DFT results

| crystal | symmetry | system | theory | remark | result | experiment |
|---|---|---|---|---|---|---|
| Rb3Cl2Br | P-6m2 | - | GGA-PBE | - | static dielectric constant 5.9 | - |
| In3BN4 | Pm | - | PET-MAD-S 1.6 (machine-learned potential) | - | formation energy -0.05 eV/atom | - |
| InAl2As2P | P3m1 | - | r2SCAN+SOC | - | formation energy -0.56 eV/atom | - |
| BiSbSe3 | C2 | - | GGA-PBE | - | volume 30.7 Å³/atom | - |
| CoNiSi4 | P4/mmm | -3% biaxial strain in the (001) plane | GGA-PBEsol | - | lattice constant a 3.661 Å; lattice constant c 5.533 Å; density 5.149 g/cm³; mean distance to the nearest neighbour 2.283 Å; shortest distance from Co to its first shell of neighbours 2.278 Å; longest distance from Co to its first shell of neighbours 2.278 Å | - |
| AlBP2 | P3m1 | under biaxial strain of -1% in the (0001) plane | GGA-PBEsol | - | volume 15.5 Å³/atom | - |
| In7P5As2 | C2 | C2 order with 48% unlike pairs | GGA-PBEsol | - | computed band gap 0.28 eV | - |
| La2FeP2Se | P-6m2 | - | GGA-PBEsol | - | magnetic moment 0.67 μB/atom | - |
| Re3SnC | Pm-3m | - | optB86b-vdW | - | volume 14.3 Å³/atom | - |
| Cd4Se2STe | Pmm2 | - | PET-OMAD-S (machine-learned potential) | - | volume 28.6 Å³/atom | - |
| ThPd | Pnma | under biaxial strain of +1.5% in the (001) plane | GGA-PBEsol | - | density of states within about 0.2 eV of the Fermi level 0.844 states/eV per atom; energy relative to the unstrained cell 2.471 meV/atom; mean in-plane stress, positive in tension 1.130 GPa | - |
| Cu2FeGeS4 | Fmm2 | - | GGA-PBE | - | volume 18.8 Å³/atom | Cu2FeGeS4 (I-42m): volume 18.63 Å³/atom (diffraction) |
| Mo3Se4Te2 | - | 2D sheet | rev-vdW-DF2 | - | formation energy -0.28 eV/atom | - |
| SnCuO2 | P4/nmm | - | rev-vdW-DF2 | - | volume 16.3 Å³/atom | - |
| CaZnSeTe | R3m | - | PET-MAD-S 1.6 (machine-learned potential) | without LO-TO splitting | highest zone-center phonon 212 cm-1 | - |
| NbSiC2 | Pm | - | r²SCAN | - | density of states within about 0.4 eV of the Fermi level 0.290 states/eV per atom | - |
| Cd2GeSiO6 | R3 | - | MACE-MPA-0 (machine-learned potential) | - | volume 11.3 Å³/atom | - |
| In2AlP2Sb | Imm2 | -3% biaxial strain in the (001) plane, other dimensions held | MACE-MPA-0 (machine-learned potential) | - | energy relative to the unstrained cell 22.95 meV/atom; mean in-plane stress, positive in tension -4.838 GPa | - |
| AlSb | - | sheet, +1.5% uniaxial strain in its plane, at right angles to a shortest lattice vector | MS2 | - | work function 4.29 eV | - |
| titanium nitride | - | - | LDA | - | bulk modulus 321 GPa | bulk modulus 318 GPa (rock-salt) |
| FeSi-type PtAl | - | - | PET-OMAD-S (machine-learned potential) | without LO-TO splitting | highest zone-center phonon 334 cm-1 | - |
| YLuSbBi | R3m | - | MACE-MPA-0 (machine-learned potential) | without LO-TO splitting | highest zone-center phonon 149 cm-1 | - |
| iron ditelluride | P-3m1 | - | rev-vdW-DF2 | not the ground state | volume 22.8 Å³/atom | FeTe2 (Pnnm): volume 21.44 Å³/atom (diffraction) |
| Al4Se3S | P3m1 | under biaxial strain of -1% in the (0001) plane | r2SCAN+rVV10 | - | computed smallest direct gap 2.702 eV | - |